Computed values

* Zr2InC MAX phase (space group P6_3/mmc), substitutional aluminum impurity at the indium site, 1 in 8: DFT (PBEsol) substitution energy 0.3 eV
* tetragonal perovskite sodium metatantalate: DFT (PBE) energy of formation -2.6 eV/atom; vs expt.: NaTaO3 (orthorhombic perovskite, Pnma): formation enthalpy = -1378 kJ/mol (powder, 298 K, oxide melt solution calorimetry with thermochemical cycle)